At the r²SCAN level, double perovskite Cs$_2$AgInF$_6$ [Fm-3m] shows a lattice constant a of 9.057 Å, a density of 5.387 g/cm³, an avg. NN distance r$_{NN}$ of 2.349 Å, a distance from silver to the closest atom in its first coordination shell of 2.437 Å and a first-shell Ag bond distance (max.) of 2.437 Å.
At the PBEsol+D3 level, strontium zinc silicide (SrZn$_2$Si$_2$) [Imm2] shows an average DOS within approximately ±0.2 eV of the Fermi level of 0.250 states/eV per atom.
According to MACE-MPA-0 (machine-learned potential), SiO$_2$ [C2] has a volume per atom of 18 Å^3/atom. When SiO2 (P3221) is measured, the volume is 12.55 Å³/atom (diffraction).
At the PBE0@PBE level, SnSi$_7$Ge$_8$ [P-4m2] (P = 6 GPa) shows a theoretical E$_{gap}$ of 1.3 eV.
At the GGA-PBE level, wurtzite CuCl [P63mc] (+2% uniaxial strain along [1-100]) shows a mean lateral strain ε$_{lat}$ of -0.765 %.
According to r²SCAN, barium zirconium vanadium oxide (Ba$_5$ZrV$_4$O$_{15}$) [P1] has a net spin moment of 0.2 Bohr magnetons per atom.
At the r2SCAN+D3(BJ) level, Al$_2$TeSe [P6$_3$mc] shows a ΔE$_f$ of -0.6 eV atom⁻¹.
According to rev-vdW-DF2, lead bromide (PbBr$_2$) [Cmce] ((001) biaxial strain, ε = +1%) has a theoretical minimum direct band gap of 2.449 eV. Measurements on unstrained PbBr2 (Pnma) find a band gap of 4.1 eV (8 K, two-photon excitation spectroscopy).
According to GGA-PBE, Al$_2$PAs [R3m] has an ε(0) of 11.
At the GGA-PBE level, intermetallic Pd$_2$AuAg [C2/m] shows a total DOS at the Fermi energy of 0.571 states/eV per atom, an average v$_F$ of 5.290 10⁵ m/s, a shear modulus (VRH average) of 45.84 GPa, a VRH-averaged elastic modulus E of 124.1 GPa, a ν (Hill average) of 0.353 and a speed of sound (longitudinal, polycrystalline) of 3.938 km s⁻¹.
At the WC level, ε-FeSi-type NiSi ((001) biaxial strain, ε = +1.6%) shows an average DOS within approximately ±0.2 eV of the Fermi level of 0.331 states/eV per atom.
According to GGA-PBE, 6H-SiC has a theoretical minimum direct band gap of 3.121 eV. Experiment gives SiC (3C, F-43m) a smallest direct gap of 5.8 eV (X5v-X1c critical point transition, assigned with band calculation, reflectivity).
At the r²SCAN level, In$_3$AlSb$_2$As$_2$ [C2] ((100) biaxial strain, ε = -1.6%) shows a theoretical E$_{gap}$ of 0.6 eV.
At the GGA-PBE level, Co2AgInAs7 [P21/m] shows a volume per atom of 21 Å^3/atom.
According to GGA-PBEsol, lithium silver indium telluride (LiAgIn$_2$Te$_4$) [I-4] has an electron effective mass of 0.10 m₀.
At the LDA level, a two-dimensional structure of In$_4$Te$_2$SeS shows a theoretical E$_{gap}$ of 0.9 eV.
At the rev-vdW-DF2 level, tantalum tungsten telluride (TaWTe$_4$) [P-6m2] (strained +2.25% in shear between [1-100] and [0001]) shows an average DOS within approximately ±0.2 eV of the Fermi level of 0.545 states/eV per atom, an E$_{strain}$ of 0.762 meV atom⁻¹ and a shear stress component of 0.402 GPa.
At the r²SCAN level, CSiO4 [Imm2] shows a volume per atom of 12 Å^3/atom.
At the r²SCAN level, Ru$_4$GeSi$_3$ [R3] shows a volume per atom of 13 Å^3/atom.
At the PET-OMAD-S (machine-learned potential) level, CsPbClBr$_2$ [P4/mmm] (-3% [100] uniaxial strain) shows a volume per atom of 38 Å^3/atom.
According to BLYP, Nb4AsP3 [C2] (remark: doubtful) has an average DOS within approximately ±0.2 eV of the Fermi level of 0.142 states/eV per atom.
At the r²SCAN level, intermetallic RuNiAl$_2$ [P4/mmm] (remark: doubtful: it includes the strain energy of another functional's geometry) shows a ΔE$_f$ of -0.7 eV atom⁻¹.
According to r2SCAN+rVV10, tungsten molybdenum telluride (WMo$_3$Te$_8$) [Pmm2] ((010)-plane biaxial strain: +1.6%, cell clamped out of plane) (remark: doubtful) has an electron effective mass of 0.56 m₀.
At the PBE+D3(BJ) level, Zr$_2$S$_3$Te [P3m1] ((0001) biaxial strain, ε = +1.5%) shows an ε$_⊥$ (normal to the (0001) plane) of -1.203 %.
At the GGA-PBE level, cobalt nickel telluride (CoNiTe$_2$) [P-3m1] (+2% [0001] uniaxial strain) shows a mean lateral strain ε$_{lat}$ of -0.589 %.
At the GGA-PBE level, ReSTe [R3m] shows an average DOS within approximately ±0.2 eV of the Fermi level of 0.748 states/eV per atom and an average v$_F$ of 3.212 10⁵ m/s.
According to GGA-PBE, AlB2-type CaGa$_2$ has a volume per atom of 23 Å^3/atom.
At the GGA-PBEsol level, intermetallic Co$_5$Cu$_3$ [Fmm2] shows a first-shell Cu bond distance (max.) of 2.513 Å.
At the PET-MAD-S 1.6 (machine-learned potential) level, tantalum titanium carbide (Ta$_5$TiC$_6$) [C2/m] ((001) biaxial strain, ε = +3%) shows an E$_{strain}$ of 24.03 meV atom⁻¹ and an average in-plane stress (σ$_{xx}$ + σ$_{yy}$)/2 (tensile > 0) of 11.81 GPa.
At the GGA-PBEsol level, GeO$_2$ [I4$_1$/amd] shows a minimum optical phonon frequency ω$_{min}$ at the Γ point (imaginary modes negative) of 191.8 cm^-1, an average high-frequency dielectric constant of 4.037, an orientationally averaged refractive index in the long-wavelength limit of 2.009 and a double refraction (n$_e$ − n$_o$) of 0.012. When GeO2 (P42/mnm) is measured, the electronic permittivity is 4.1 (in the basal plane). When GeO2 (amorphous) is measured, the refractive index is 1.607 (at 589 nm). When GeO2 (hexagonal, P3121) is measured, the size of the birefringence is 0.04.
According to PBE+D3(BJ), rutile-type TeO$_2$ (remark: doubtful: it includes the strain energy of another functional's geometry) has a ΔE$_f$ of -0.9 eV atom⁻¹. In the lab, TeO2 (P41212) shows a formation enthalpy of -77.58 kcal/mol (291 K).
At the GGA-PBE level, a two-dimensional structure of cobalt iridium chloride (CoIrCl$_6$) (+0.75% in-plane biaxial strain) shows an E$_{strain}$ of 0.676 meV atom⁻¹ and an average in-plane stress σ$_{2D}$ (+ tensile, − compressive) of 0.472 N/m.